Formula & Symmetry & System & Method & Remark & Result & experiment \\
\hline
TaBiBa$_{2}$S$_{6}$ & Fm$\bar{3}$m, No. 225 & - & MACE-MPA-0 (machine-learned potential) & without LO-TO splitting & highest phonon wavenumber at q = 0 (without LO–TO splitting) 400 1/cm & - \\
CoCu & P63/mmc & +0.5% biaxial strain in the (0001) plane & MACE-MPA-0 (machine-learned potential) & - & mean atomic volume 11.5 Å³ per atom & - \\
GaAlN2 & Pm & +2.4% biaxial strain in the (010) plane, other dimensions held & DFT-PBEsol & - & calculated minimum vertical band gap 2.458 eV & - \\
Al$_{2}$YSi$_{2}$ & P$\bar{3}$m1, No. 164 & +2.4% strain along the [1$\bar{1}$00] axis, no transverse cell relaxation & PET-OMat-S (machine-learned potential) & - & total energy per atom referenced to zero strain 4.385 meV/atom; applied uniaxial stress (σ > 0 for tension) 2.833 GPa & - \\
Ni$_{7}$FePt$_{6}$ & P4/mmm, No. 123 & - & DFT-PBE & - & calculated energy gap 0.00 eV & - \\
Nb$_{3}$Hf$_{2}$N$_{5}$ & R$\bar{3}$m, No. 166 & - & DFT-PBEsol & - & density 10.83 g/cm3; mean NN distance 2.205 Å; length of lattice vector a 3.130 Å; unit cell dimension c 38.24 Å; average nearest-neighbor distance at the 6-coordinate Nb site 2.216 Å & - \\
wurtzite GaAs & P6$_{3}$mc, No. 186 & (0001) biaxial strain, ε = -1.2% & PET-OMat-S+D3(BJ) (machine-learned potential) & without LO-TO splitting & highest phonon wavenumber at q = 0 (without LO–TO splitting) 270 1/cm & GaAs (P63mc): highest zone-centre phonon = 267 cm⁻¹ (nanostructure, Raman scattering at room temperature) \\
Sn$_{8}$Cu$_{5}$Au$_{3}$ & Pm, No. 6 & +3% strain applied along the [001] axis & DFT-PBEsol & - & near-Fermi-level density of states (DOS, window half-width ≈ 0.4 eV) 0.333 states/eV per atom; total energy per atom referenced to zero strain 7.427 meV/atom; applied uniaxial stress (σ > 0 for tension) 3.709 GPa & - \\
ordered In$_{0.375}$Ga$_{0.625}$Se & - & atomically thin sheet, biaxially strained in plane by +2% & DFT-PBE & - & electron effective mass 0.16 m_e & - \\
MgOsYLu & F$\bar{4}$3m, No. 216 & - & WC & - & near-Fermi-level density of states (DOS, window half-width ≈ 0.2 eV) 0.594 states/eV per atom; average v$_{F}$ 4.614 10⁵ m/s & - \\
GaLiCs$_{2}$H$_{4}$F$_{2}$ & C2/m, No. 12 & -1% strain applied along the [001] axis & DFT (LDA) & doubtful & directional harmonic mean hole mass ⟨1/m$_{h}$*⟩⁻¹ 0.725 m_e & - \\
PdPtSi$_{2}$ & Pmc2$_{1}$, No. 26 & biaxially strained by +3.6% in the (010) plane, cell otherwise fixed & DFT (r2SCAN) & - & near-Fermi-level density of states (DOS, window half-width ≈ 0.2 eV) 0.250 states/eV per atom; total energy per atom referenced to zero strain 41.46 meV/atom; mean in-plane stress σ$_{∥}$ (positive = tensile) 11.12 GPa & - \\